Simulation summary

RbNa₂Bi (Fm3̄m, cubic); MACE-MPA-0 (machine-learned potential); polycrystalline P-wave velocity: 2.365 km/s; polycrystalline shear wave velocity: 1.347 km/s; Debye temperature (elastic): 138.4 K
Fe₄CoSb₄ (I4/m, tetragonal); LDA; N(E) within ~0.2 eV of E_F: 0.948 states/eV per atom; degree of spin polarisation around E_F: -40.37 %; largest atomic spin magnetic moment: 2.246 μB
platinum manganese (MnPt) (P4/mmm, tetragonal); AM05; calculated VBM–CBM gap: 0.00 eV [observed: band gap 0 eV (metallic, no gap)]
In₃Al₃P₅Sb (P3m1, trigonal); PET-MAD-S 1.6 (machine-learned potential); atomic volume: 24.3 A^3/atom
Co₂GeSi (Pmma, orthorhombic); PBEsol; atomic volume: 11.7 A^3/atom
Sn₃HfS₃Se₅ (P3m1, trigonal); rev-vdW-DF2; atomic volume: 24.8 A^3/atom
Mo₂VSe₄Te₂ (P3m1, trigonal); HSE06+D3(BJ); net magnetization: 0.11 μ_B/atom
Sr₂TeSe (P4/mmm, tetragonal); evGW0@r2SCAN; calculated VBM–CBM gap: 2.15 eV
CoNiV₂Sb₄ (P3̄m1, trigonal), biaxially strained by -0.75% in the (0001) plane; PBEsol+DMFT; maximum dynamically screened moment of a d shell in the paramagnetic state: 0.633 μB; maximum short-time (τ = 0) d-shell moment: 2.091 μB; effective mass enhancement: 1.487
Pb4Mg2Se5Te (P-3m1); r²SCAN; atomic volume: 27.4 A^3/atom
AlGaO₃ (C2/c, monoclinic), in the ScGaO₃ lattice; HSE06; ⟨d_NN⟩: 1.930 Å; mean bond length between the Al site and its 6 nearest neighbours: 2.057 Å
RhPtCu₂Al₂ (Fmm2, orthorhombic); HSE06; N(E) within ~0.2 eV of E_F: 0.343 states/eV per atom